Calculated properties

Q: What does r2SCAN+SOC give for hexagonal TiTaAlN (11-20) (P-6m2) (7.5 Å thin film)?
A: The average DOS within approximately ±0.2 eV of the Fermi level is 0.600 states/eV per atom.

Task: estimate the hybrid DFT (HSE06) result for the Sb_Si defect (site 1 of 3) in breyite (monocalcium silicate) (1 in every 6 substituted).
Answer: theoretical widest DOS gap near the Fermi level EF 2.644 eV, theoretical gap between the highest occupied and lowest unoccupied levels 1.798 eV, net spin magnetisation per cell 1 μ_B and largest atomic spin magnetic moment 0.208 μ_B

Task: estimate the MS0 result for In substituting for Fe in Rb3FeO3 (C2/m) (1 in 4) (remark: doubtful: it includes the strain energy of another functional's geometry).
Answer: ΔE_sub 0.39 eV

Q: What does vdW-DF give for Zr5In (Cmmm) (remark: doubtful: it includes the strain energy of another functional's geometry)?
A: The enthalpy of formation is -0.09 eV per atom.

Task: estimate the r2SCAN+SOC result for Y4Au3Zn (P4/mmm) (remark: doubtful: it includes the strain energy of another functional's geometry).
Answer: enthalpy of formation -0.83 eV per atom

Task: estimate the SG4 result for the In_Sn defect (site 1 of 4) in trigonal Au3CuSn4 (P-3m1) (1 in every 24 substituted) (remark: doubtful: it includes the strain energy of another functional's geometry).
Answer: ΔE_sub 0.07 eV

Task: estimate the HISS result for rhombohedral AgCuNiSn (10-10) (R-3m) (6.3 Å thin film).
Answer: average DOS within approximately ±0.2 eV of the Fermi level 0.351 states/eV per atom

Task: estimate the DFT (r2SCAN) result for tetragonal SCOC (Sr2CuO2Cl2) (I4/mmm).
Answer: length of lattice vector a 3.953 angstrom and cell length c 15.83 angstrom
Measurements on it find a = 3.972, c = 15.613 Å (K2NiF4-type body-centred tetragonal, 300 K, neutron diffraction).